Calculated properties

compound; symmetry; case; experimental value; functional; remark; result
wurtzite CdS; P63mc; +1.2% biaxial strain in the (11-20) plane; "unstrained CdS (greenockite, P63mc): refractive index 2.506 (at 589 nm, anisotropic crystal); unstrained CdS (wurtzite, P63mc): electronic permittivity 5.31"; DFT-PBEsol; doubtful; "mean electronic relative permittivity 6.304; long-wavelength refractive index (mean over directions) 2.511"
tin(IV) oxide (SnO2); P63mc, hexagonal; +4.5% biaxial strain in the (0001) plane, other dimensions held; unstrained SnO2 (P42/mnm): electronic permittivity 4.05 (average over crystal directions); PBE+D3(BJ); doubtful; mean electronic relative permittivity 4.786
cubic aluminium nitride; F-43m, cubic; -; "electronic permittivity 4.2 (zinc blende); AlN (P63mc): refractive index 2.15 (at 413.3 nm)"; DFT-r2SCAN; -; "mean electronic relative permittivity 4.257; long-wavelength refractive index (mean over directions) 2.063; birefringence (extraordinary less ordinary index) 0.000"
elemental selenium (Se); P3121, trigonal; +1% biaxial strain in the (0001) plane; unstrained Se (P3121): electronic permittivity 13.3 (along c, 298 K, crystalline), refractive index 3 (at 589 nm, in the basal plane, uniaxial form); PBE+D3(BJ); doubtful; "mean electronic relative permittivity 19.73; long-wavelength refractive index (mean over directions) 4.442"
rutile-type magnesium difluoride; -; +1.6% biaxial strain in the (001) plane, other dimensions held; unstrained MgF2 (rutile, P42/mnm): electronic permittivity 1.9; PBE+D3; -; mean electronic relative permittivity 1.997
lutetium yttrium aluminum oxide LuYAl2O6; Imm2, orthorhombic; -; -; r²SCAN+D3(BJ); -; "mean electronic relative permittivity 3.915; long-wavelength refractive index (mean over directions) 1.979"
muriate of potash (KCl); Fm-3m, cubic; on the lattice of RbCl; "unstrained KCl (phase not stated): electronic permittivity 2.19 (4 K); unstrained KCl (sylvite): refractive index 1.49 (at 589 nm, mineral)"; DFT-PBE; -; "mean electronic relative permittivity 2.151; long-wavelength refractive index (mean over directions) 1.467; birefringence (extraordinary less ordinary index) 0.000"
gallium indium oxide GaInO3; P63/mmc, hexagonal; on the lattice of ScInO3; -; DFT-PBE; doubtful; "mean electronic relative permittivity 5.669; long-wavelength refractive index (mean over directions) 2.381"
CuAu-ordered Ga2AsP; P-4m2; -; -; DFT-PBE; doubtful; "mean electronic relative permittivity 12.87; long-wavelength refractive index (mean over directions) 3.588"
potassium bismuth telluride KBiTe2; R-3m, rhombohedral; +1.6% biaxial strain in the (0001) plane; -; DFT-PBE; doubtful; "mean electronic relative permittivity 11.50; long-wavelength refractive index (mean over directions) 3.392"
Ga2AlP2As; P3m1; -; -; DFT-PBE; doubtful; mean electronic relative permittivity 10.46
ZnAl6SiN8; Pm, monoclinic; -; -; DFT-r2SCAN; -; mean electronic relative permittivity 4.417
InAlN2; P3m1; -; -; DFT-PBE; doubtful; mean electronic relative permittivity 6.534
Al4TeSeS2; P3m1; -; -; PBE+D3(BJ); doubtful; mean electronic relative permittivity 6.929
lithium zinc fluoride LiZnF3; Pm-3m, cubic; -; -; DFT-PBE; doubtful; "mean electronic relative permittivity 3.903; long-wavelength refractive index (mean over directions) 1.976"
potassium rubidium tin oxide KRbSn2O3; R-3m, rhombohedral; -; -; DFT (LDA); doubtful; mean electronic relative permittivity 5.816